Calculated properties

| crystal | space group | case | functional | volume [Å³ per atom] | experiment |
|---|---|---|---|---|---|
| Ge3Si3N8 | P-6 | +3% uniaxial strain along [1-100] | PET-OMat-S (machine-learned potential) | 11.8 | - |
| lithium niobate | P2_1/c | - | DFT-r2SCAN | 12.0 | LiNbO3 (R3c): volume = 10.62 Å³/atom (293 K, diffraction) |
| CoPt2Ni | I-4m2 | - | EAM (force field) | 12.8 | - |
| cubic diamond (carbon) | - | -3% uniaxial strain along [001] | MACE-MPA-0 (machine-learned potential) | 5.6 | unstrained C (Fd-3m): volume = 5.67 Å³/atom (283 K, diffraction) |
| lithium sulfide | P6_3/mmc | - | PBEsol+U | 13.7 | Li2S (Fm-3m): volume = 15.62 Å³/atom (diffraction) |
| FeRhGe | P-62m | - | PET-OMat-S (machine-learned potential) | 14.2 | - |
| NaAuAs | P63/mmc | - | DFT-PBE | 23.6 | - |
| SiSn | P3m1 | -2% biaxial strain in the (11-20) plane | DFT-PBEsol | 26.2 | - |
| MgZn3O4 | P3m1 | - | SevenNet-0 (machine-learned potential) | 12.4 | - |
| PtNiGeSi | Pm | +1.5% uniaxial strain along [010] | DFT-PBE | 14.3 | - |
| RbCuScN2 | P-4m2 | +1% uniaxial strain along [100] | DFT-PBE | 19.2 | - |
| silver | - | - | DFT-r2SCAN | 17.4 | volume = 16.87 Å³/atom (diffraction) |
| ScGa4Al3N8 | Pm | -2% uniaxial strain along [100] | PET-OMat-S (machine-learned potential) | 11.6 | - |
| Ge8S3Se2Te3 | C2/m | - | SevenNet-l3i5 (machine-learned potential) | 23.6 | - |
| CuPt-type InGaP2 | - | - | DFT-PBEsol | 22.7 | - |
| ZnSn3O4 | P4mm | at 1.5 GPa | r2SCAN+rVV10 | 16.2 | - |